Computed values

1. Zr3SrN4 (space group R-3m): DFT (r2SCAN) atomic volume 13.2 Å^3/atom
2. CdLuCCl (space group P-3m1): r²SCAN+D4 atomic volume 18.8 Å^3/atom
3. ScAuAl (space group P-62c): DFT (r2SCAN) atomic volume 18.4 Å^3/atom
4. PdNaH (space group P4/mmm): DFT (r2SCAN) atomic volume 13.7 Å^3/atom
5. β-SbO2 (space group C2/c): hybrid DFT (HSE06) atomic volume 12.9 Å^3/atom; vs measured: volume = 12.66 Å³/atom (diffraction)
6. KTlBr2 (space group P4/mmm): DFT (LDA) atomic volume 28.1 Å^3/atom
7. V3GeC (space group Cmcm): DFT (r2SCAN) atomic volume 11.9 Å^3/atom
8. HfMoB2 (space group Amm2): DFT (r2SCAN) atomic volume 11.4 Å^3/atom
9. Rh3H8 (space group Pm-3m): DFT-PBEsol atomic volume 6.6 Å^3/atom
10. Cs2AgInCl6 double perovskite (space group Fm-3m): r²SCAN+rVV10 atomic volume 28.3 Å^3/atom; vs measured: volume = 28.68 Å³/atom (213 K, diffraction)
11. K2P2S6 (space group Immm): r²SCAN+rVV10 atomic volume 25.2 Å^3/atom
12. TlNa2 (space group Immm): DFT (r2SCAN) atomic volume 28.5 Å^3/atom; vs measured: TlNa2 (C2221): volume = 30.14 Å³/atom (diffraction)
13. BaNb2WSe6 (space group P-6): r²SCAN+rVV10 atomic volume 25.3 Å^3/atom
14. Bi2SrO6 (space group P-31m): hybrid DFT (HSE06) atomic volume 15.9 Å^3/atom; vs measured: volume = 15.77 Å³/atom (diffraction)
15. AlGeSbTe (space group P3m1): DFT (r2SCAN) atomic volume 32.0 Å^3/atom
16. Be4VC3 (space group R-3m): DFT (r2SCAN) atomic volume 7.3 Å^3/atom
17. Rb4Au3H (space group Im-3m): r²SCAN+rVV10 atomic volume 31.5 Å^3/atom
18. K2LiAlH6 (space group Fm-3m): DFT (r2SCAN) atomic volume 11.8 Å^3/atom
19. ordered GeTe0.75Se0.25 (space group R3m): r²SCAN+rVV10 atomic volume 26.4 Å^3/atom
20. Ba2TiS4 (space group Pnma): r²SCAN+rVV10 atomic volume 27.2 Å^3/atom; vs measured: volume = 27.27 Å³/atom (diffraction)
21. In3AuCu2Y3 (space group P-62m): DFT (r2SCAN) atomic volume 21.8 Å^3/atom
22. AlTi4N3 (space group P63/mmc): DFT (r2SCAN) atomic volume 11.2 Å^3/atom; vs measured: volume = 11.33 Å³/atom (diffraction)
23. ScI3 (space group P63/mcm): r²SCAN+rVV10 atomic volume 39.2 Å^3/atom
24. Cs2LaYS4 (space group R-3m): DFT (r2SCAN) atomic volume 31.0 Å^3/atom
25. Li4NaSb (space group P-3m1), no spin: DFT (r2SCAN) atomic volume 20.4 Å^3/atom
26. SmCd2 (space group P6/mmm): DFT (r2SCAN) atomic volume 25.1 Å^3/atom; vs measured: SmCd2 (P-3m1): volume = 24.75 Å³/atom (diffraction)
27. Bi4Li2Na3 (space group I4/mmm): r²SCAN+rVV10 atomic volume 25.4 Å^3/atom
28. AlAcSrO4 (space group I4mm): DFT (r2SCAN) atomic volume 13.3 Å^3/atom
29. Al3WB8 (space group R-3m): DFT (r2SCAN) atomic volume 8.6 Å^3/atom
30. NbSe2 (space group P63/mmc): DFT (r2SCAN) atomic volume 23.2 Å^3/atom; vs measured: NbSe2 (P-6m2): volume = 22.24 Å³/atom (diffraction)
31. MoTi3 (space group Fm-3m): DFT-PBE atomic volume 16.6 Å^3/atom
32. SiC2N4 (space group Pn-3m): r²SCAN+rVV10 atomic volume 20.9 Å^3/atom